Simulation summary

formula  space group  case  functional  average volume per atom [Å^3/atom]  expt.
Hf₂SnSSe₅  Cm  -  HSE06+D3(BJ)  24  -
yttrium oxide fluoride (YOF)  P4/nmm  -  r2SCAN  12  YOF (R-3m): volume = 13.10 Å³/atom (diffraction)
Ag₂AuCu  P4/mmm  -  r2SCAN+D3(BJ)  16  -
HfNb2C2  Immm  -  HSEsol+SOC  14  -
Ti₃NbC  Pm-3m  -  vdW-DF3-opt2  15  -
Cd5SSe4  R3m  -  r2SCAN  28  -
In₄GaAs₄P  Imm2  -  MACE-MPA-0 (machine-learned potential)  28  -
La₂CoSn  R3m  (11-20) in-plane biaxial strain of -0.8%  PBEsol  24  -
Au3Cu  I4/mmm  +1.2% biaxial strain in the (100) plane  EAM (force field)  15  unstrained Au3Cu (Pm-3m): volume = 17.07 Å³/atom (diffraction)
Mo2Ru3Al  P4/mmm  -  mBEEF  14  -
CdIn₂SiN₄  I-42m  -  HSE06  14  -
ReO3-type tungstic oxide  -  (111) in-plane biaxial strain of +1.2%  PBEsol  14  unstrained WO3 (P21/c): volume = 13.24 Å³/atom (diffraction)
Sn2PtS4Se2  P3m1  -  LDA  21  -
GaAlBAs₃  P3m1  (0001) in-plane biaxial strain of +1.5%  SevenNet-0 (machine-learned potential)  20  -
Pd₂Te  P6₃/mmc  -  rev-vdW-DF2  20  -
Pd₂PtAl  P4/mmm  -  MS-B86bl  14  -
TiCr₃  Immm  -  MACE-MPA-0 (machine-learned potential)  13  -
Hg₃SSe₂  P3m1  -  PBEsol  28  -
Ba₂ZnTe₂F₂  P-4m2  -  SevenNet-0 (machine-learned potential)  28  -
indium orthoniobate (InNbO₄)  I-4m2  -  PET-OMat-S+D3(BJ) (machine-learned potential)  14  InNbO4 (P2/c): volume = 11.96 Å³/atom (diffraction)
ZnHg₃Te₄  P-43m  -  SG4  33  -
Ta₃Ru₄Cu  Pmmm  -  HSE06  15  -
Na₂LiN₉  C2/m  -  PET-OMat-S (machine-learned potential)  14  -
Cd3AlB8  P6/mmm  -  MS-B86bl  11  -
In₂SnTe  I-42d  -  LDA  35  -
Cd3S2Se  Imm2  -  PET-MAD-S 1.6 (machine-learned potential)  26  -
CsCl-type YAl  -  -  BLYP  24  -
damiaoite (PtIn₂)  -  -  LAK  23  volume = 21.48 Å³/atom (diffraction)
PtAg₅  P-62m  -  r2SCAN  17  -
GaAgTe₄  P2/m  1 GPa  TM  26  -
Co₂PdSn₄  R-3m  (0001) in-plane biaxial strain of +2.25%  HSE06  19  -
Sn₄S₂SeTe  R3m  -  PBEsol  26  -